NaWO3 (Pm-3m): theory against experiment

Lattice constant a
- calculated, PBEsol: 3.872 Å
- calculated, r2SCAN: 3.877 Å
- calculated, LDA: 3.835 Å
- measured: 3.84 Å (perovskite, cubic perovskite cell)

Volume
- calculated, PBEsol: 11.64 Å³/atom
- calculated, r2SCAN+U: 11.73 Å³/atom
- calculated, PET-MAD-S 1.6 (machine-learned potential): 11.69 Å³/atom
- calculated, r2SCAN: 11.65 Å³/atom
- calculated, PW91: 12 Å³/atom
- calculated, optB86b-vdW: 11.86 Å³/atom
- calculated, PBE: 12.01 Å³/atom
- calculated, MACE-MPA-0 (machine-learned potential): 12.55 Å³/atom
- calculated, r2SCAN+rVV10: 11.58 Å³/atom
- calculated, CHGNet 0.3.0 (machine-learned potential): 12.55 Å³/atom
- calculated, LDA: 11.28 Å³/atom
- calculated, PBE+U: 11.95 Å³/atom
- calculated, the RPA on the volume (on PBEsol's orbitals): 11.69 Å³/atom
- calculated, SevenNet-l3i5 (machine-learned potential): 12.55 Å³/atom
- measured: 11.41 Å³/atom (diffraction)